DFT results

In3Ga2Al3N8 in Pm, monoclinic
functional: PBEsol
volume: 12.4 Å³/atom

ordered Si0.5Sn0.5 in P3m1, trigonal
functional: WC
volume: 26.7 Å³/atom

AgIn in P4/mmm, +2% biaxial strain in the (110) plane
functional: SevenNet-l3i5 (machine-learned potential)
remark: doubtful: it relaxed to a cell whose proportions differ from the given one's by over 8%
volume: 21.5 Å³/atom

RePt9 in P-6m2, hexagonal, at p = 3 GPa
functional: LDA
volume: 14.6 Å³/atom

ScAl3C3 in P63/mmc, hexagonal, uniaxial strain ε = -1% along [0001]
functional: PBEsol
volume: 11.4 Å³/atom
measured: unstrained ScAl3C3 (P63/mmc): volume = 11.68 Å³/atom (diffraction)

SbCoS3 in P4mm, tetragonal, at p = 5 GPa
functional: PBEsol
volume: 17.4 Å³/atom

ordered PtCd0.5Zn0.5 in P4/mmm, tetragonal
functional: PW91
volume: 16.1 Å³/atom
measured: volume = 15.22 Å³/atom (diffraction)

Ba2SbTaO6 in P4/mmm, tetragonal
functional: PBE
volume: 15.5 Å³/atom